When Hf4BN3 [#221] is calculated with SG4, the density of states within about 0.4 eV of the Fermi energy is 0.270 states/eV per atom. When a neutral In-on-Ga antisite (site 2 of 4) in InGaP2 [R3m] (48-atom cell) is calculated with HSE06 hybrid DFT, the calculated largest energy gap near the Fermi level is 1.580 eV and the calculated highest occupied to lowest unoccupied eigenvalue gap is 1.580 eV. As measured, undoped InGaP2 (alloy, F-43m) has a band gap of 1.9 eV (295 K). We ran r2SCAN meta-GGA on a neutral oxygen vacancy defect (site 2 of 8) in ZrTiGe2O8 [#8] (36-atom simulation cell, with respect to the elemental phases) and found that its formation energy E_f is 3.24 eV. When a neutral silicon vacancy defect (site 4 of 6) in SnGe3Si6 [#8] (30-atom simulation cell, with respect to the elemental phases) is calculated with WC (remark: doubtful: it includes the strain energy of another functional's geometry), the formation energy E_f is 2.48 eV. When Si substituting for Ge (site 2 of 2) in KNaAl2Ge2 [P4mm] (25% Si) is calculated with HSE06 hybrid DFT, the calculated highest occupied to lowest unoccupied eigenvalue gap is 0.000 eV. We ran r2SCAN+rVV10 on PbCdBr2I2 [#12] (remark: doubtful) and found that its effective mass of electrons is 0.37 m₀. When the (111) surface of Ni [Fm-3m] (10.0 Å film) is calculated with DFT-LDA (remark: doubtful: it includes the strain energy of another functional's geometry), the E_surf is 2.52 J/m². Experiment gives Ni (Fm-3m) a mean surface energy of 1.81 J/m² (solid at melting point). We ran MACE-MPA-0+D3(BJ) (machine-learned potential) on a neutral boron vacancy defect in CaB2SnO6 [#148] (40-atom simulation cell, with respect to the elemental phases) and found that its formation energy E_f is 9.95 eV. We ran DFT (PBEsol) on Al substituting for Ni (site 2 of 2) in TiWNi2Si2 [P21/m] (1 in 8) and found that its density of states within about 0.4 eV of the Fermi energy is 0.573 states/eV per atom. We ran r2SCAN meta-GGA on the NaCl-type tin(II) selenide (001) surface (14.9 Å thick film) and found that its EA is 3.78 eV. When SnSe (orthorhombic (GeS-type, Pnma)) is measured, the electron affinity is 4.03 eV ((100) face, photoemission plus optical absorption). We ran HSE06 hybrid DFT on a gallium substitutional on aluminum in a sheet of AlAsSiS (1 out of 12) (remark: doubtful) and found that its ionization potential is 6.23 eV. We ran r2SCAN meta-GGA on a neutral sulfur vacancy defect (site 4 of 5) in MgZn5S5Se [#160] (36-atom simulation cell, with respect to the elemental phases) and found that its formation energy E_f is 4.25 eV. When HfRhSi [#62] is calculated with TM, the calculated E_gap is 0.00 eV. We ran HSEsol on the Mg2Cd3STe4 (100) surface [#44] (6.7 Å thick film) and found that its EA is 3.41 eV. When LaPdZn11 [#2] is calculated with vdW-DF, the density of states within about 0.4 eV of the Fermi energy is 0.332 states/eV per atom. When the ScZr4N4 (001) surface [#87] (6.8 Å thick film) is calculated with r2SCAN meta-GGA, the workfunction is 2.40 eV. When the Ti3Co2Cu3 (10-10) surface [#189] (16.8 Å thick film) is calculated with HSE06 hybrid DFT, the density of states within about 0.2 eV of the Fermi energy is 0.375 states/eV per atom. We ran r2SCAN meta-GGA on Mg3Au4Zn [#123] and found that its ΔHf is -0.52 eV/atom. We ran HSE06 hybrid DFT on a neutral niobium antisite on the rhodium site in Nb2RhAl3 [#194] (36-atom simulation cell, with respect to the elemental phases) (remark: doubtful: it includes the strain energy of another functional's geometry) and found that its formation energy E_f is 2.94 eV. When a chlorine substitutional on selenium (site 2 of 2) in Zn2SeTe [#25] (1 out of 6) is calculated with PET-OMat-S+D3(BJ) (machine-learned potential), the substitutional energy is 0.46 eV. We ran HSE06 hybrid DFT on the CaMgLaAg (110) surface [#99] (5.3 Å thick film) and found that its density of states within about 0.2 eV of the Fermi energy is 0.641 states/eV per atom. We ran r2SCAN+rVV10 on the neutral vanadium self-interstitial in PbVAsO6 [#149] (27-atom simulation cell, with respect to the elemental phases) (remark: doubtful: the run may have ended in a false, metastable or unconverged electronic or spin state) and found that its formation energy E_f is -2.99 eV. We ran HSE06 hybrid DFT on the Ru2CoNi2Al5 (110) surface [#99] (8.3 Å thick film) and found that its calculated E_gap is 0.00 eV. When a hafnium substitutional on tantalum (next to 4 Ir and 4 Mo) in Ta4Mo3Ir [#47] (12.5% Hf doping) is calculated with DFT (PBEsol) (remark: doubtful: the average over energy may be far from the value at the Fermi level itself, and can even change the other way), the density of states within about 0.4 eV of the Fermi energy is 0.578 states/eV per atom. When BeCu2Br4 [I-42m] is calculated with DFT-LDA, the calculated lowest direct bandgap is 1.634 eV. We ran HSE06 hybrid DFT on the (110) surface of IrRhAl2 [Fm-3m] (8.4 Å film) and found that its calculated E_gap is 0.00 eV. We ran r2SCAN meta-GGA on neutral boron at an interstitial site in Co6NiSi7 [#12] (28-atom simulation cell, with respect to the elemental phases) (remark: doubtful: it includes the strain energy of another functional's geometry) and found that its formation energy E_f is 2.79 eV. When the Ba6Au2Al (100) surface [#69] (11.4 Å thick film) is calculated with r2SCAN meta-GGA, the average nearest-neighbor distance is 3.340 Å, the distance between the top and bottom atomic planes of the slab is 8.860 Å and the shortest interatomic distance d_min is 3.255 Å. When a chlorine substitutional on oxygen (site 2 of 6) in SrLa3Ti4O12 [#25] (1 out of 24) is calculated with HSE06 hybrid DFT, the substitutional energy is 5.40 eV. We ran r2SCAN+D3(BJ) on a neutral K vacancy (next to 6 K and 4 Tl) in KTl [Cmce] (24-atom cell) and found that its calculated highest occupied to lowest unoccupied eigenvalue gap is 0.000 eV. We ran PET-OMat-S (machine-learned potential) on the TaCu2Al (110) surface [#123] (6.1 Å thick film) and found that its E_surf is 1.77 J/m². We ran r2SCAN meta-GGA on a neutral nickel antisite on the titanium site in TiCo2NiSi2 [#31] (calculated in a cell of 24 atoms) and found that its density of states within about 0.4 eV of the Fermi energy is 0.658 states/eV per atom.